Q: What does DFT (LDA) give for the (110) surface plane of Sr3PbTe4 [P4/mmm, #123] (9.8 Å thick) (remark: doubtful: it includes the strain energy of another functional's geometry)?
A: The surface energy σ is 0.42 J m⁻².

Task: estimate the DFT-HSE06 result for the (100) surface plane of RbCrI3 [C2/m, #12] (20.4 Å thick).
Answer: CBM depth below vacuum 3.07 eV

Task: estimate the DFT-PBEsol result for the (11-20) surface of RbZnP [P63/mmc] (6.1 Å film).
Answer: CBM depth below vacuum 2.64 eV

Q: What does DFT-r2SCAN give for a neutral Al monovacancy in La2CuAl3 [P6_3/mmc, #194] (36-atom simulation cell)?
A: The average outward displacement of the defect's nearest neighbors is -0.001 Å and the max. displacement of host atoms is 0.330 Å.

Q: What does DFT-HSE06 give for the (10-10) surface plane of MgCd2Zn3S6 [P31m, #157] (17.6 Å thick)?
A: The CBM depth below vacuum is 3.57 eV.

Task: estimate the r2SCAN+D3(BJ) result for a neutral Ga monovacancy (site 3 of 8) in Ga8TeSe6S [P3m1, #156] (48-atom simulation cell).
Answer: calculated maximum gap around the Fermi energy 0.541 eV and calculated E_LUMO − E_HOMO 0.000 eV

Task: estimate the r2SCAN+D3(BJ)-ATM result for an atomically thin sheet of GeBiTe3 [P-31m, #162] (layer number N = 1).
Answer: direction-averaged hole mass mh (harmonic mean) 0.672 m₀

Q: What does HISS give for the (110) surface plane of WRu3CoSi5 [P4mm, #99] (8.2 Å thick) (remark: doubtful: the k-mesh, or the interpolation on it, may be too coarse)?
A: The work function Φ is 4.89 eV.

Q: What does DFT (LDA) give for As substituting for Te (next to 1 Hg and 3 Mg) in MgHg3SeTe3 [R3m, #160] (1/12 substitution)?
A: The ΔE_sub is 1.21 eV.

Q: What does DFT-HSE06 give for Se substituting for S (site 2 of 2) in Sc2S3 [Fddd, #70] (1/24 substitution)?
A: The calculated maximum gap around the Fermi energy is 1.946 eV and the calculated E_LUMO − E_HOMO is 1.946 eV.
Experimentally, undoped Sc2S3 (Fddd) has a band gap of 2.53 eV (powder, diffuse reflection spectroscopy).

Q: What does r2SCAN+rVV10 give for the (100) surface plane of Hf2TiCrN4 [I-4m2, #119] (10.9 Å thick)?
A: The mean density of states in a window of roughly ±0.2 eV centred on EF is 0.284 states/eV per atom, the spin polarisation of the electronic states near the Fermi level is -2.89 % and the maximum local spin moment is 3.082 μB.

Q: What does DFT-PBEsol give for neutral interstitial Mg in MgCu6O8 [Fm-3m, #225] (30-atom simulation cell, with respect to the elemental phases)?
A: The E_f is -1.22 eV.

Task: estimate the DFT-HSE06 result for NaLuS2 [I4_1/amd, #141].
Answer: volume 21.4 Å^3/atom
Experimentally, NaLuS2 (R-3m) has a volume of 21.49 Å³/atom (293 K, diffraction).

Q: What does DFT-r2SCAN give for the (10-10) surface plane of GdCuCd [P-62m, #189] (19.2 Å thick)?
A: The work function Φ is 3.24 eV.

Q: What does SevenNet-0+D3(BJ) (machine-learned potential) give for β-RbCO2?
A: The E_form is -1.67 eV per atom.

Q: What does SOGGA give for YbPt3 [Pm-3m, #221]?
A: The mean density of states in a window of roughly ±0.2 eV centred on EF is 0.943 states/eV per atom and the average electron speed at the Fermi level is 4.153 10⁵ m/s.

Task: estimate the DFT-PBEsol result for a neutral vanadium monovacancy (next to 1 Ti and 13 V) in TiV7 [R-3m, #166] (32-atom simulation cell).
Answer: mean density of states in a window of roughly ±0.4 eV centred on EF 1.526 states/eV per atom

Q: What does DFT-r2SCAN give for Cu2SiS3 [Imm2]?
A: The effective mass of electrons is 0.40 m₀.

Task: estimate the DFT-HSE06 result for the (100) surface plane of Ca2HfO4 [Pbam, #55] (8.5 Å thick).
Answer: CBM depth below vacuum 3.12 eV

Task: estimate the DFT-PBEsol result for a (100) film of La2Rh2Bi (about 8 Å thick (on the ordered crystal's own axes), with Pr for the outermost La).
Answer: work function Φ 3.05 eV

Task: estimate the DFT-HSE06 result for the (11-20) surface of La4InGa3 [R-3m] (10.6 Å film) (remark: doubtful: it includes the strain energy of another functional's geometry).
Answer: surface energy σ 0.88 J m⁻²

Q: What does sX-LDA give for Te substituting for P in a sheet of LiAlP2S6 (1/8 substitution) (remark: doubtful)?
A: The calculated maximum gap around the Fermi energy is 1.156 eV.

Q: What does TM give for the (110) surface plane of BeZnTe2 [I-42d, #122] (4.1 Å thick)?
A: The calculated electronic band gap is 2.73 eV.

Task: estimate the DFT-PBEsol result for Sr substituting for Rh in Ti2Rh [I4/mmm] (1 in 9).
Answer: mean density of states in a window of roughly ±0.4 eV centred on EF 0.862 states/eV per atom